Formula & Space group & Method & Result & measured \\
\hline
triclinic Mo$_{2}$Ag$_{2}$O$_{7}$ & - & r²SCANh & computed E$_{gap}$ 2.94 eV & band gap = 2.63 eV (diffuse reflectance) \\
B2 PdAl & Pm-3m & AM05 & formation enthalpy -0.90 eV atom⁻¹ & PdAl (phase not stated): formation enthalpy = -39 kcal/mol (298 K) \\
rock-salt MnO & Fm$\bar{3}$m, #225 & vdW-DF3-opt2 & formation enthalpy -1.40 eV atom⁻¹ & formation enthalpy = -385.3 kJ/mol (rocksalt, 298 K) \\
pyrochlore Ta$_{2}$Sn$_{2}$O$_{7}$ & - & r²SCAN+rVV10 & E$_{coh}$ 6.37 eV atom⁻¹ & - \\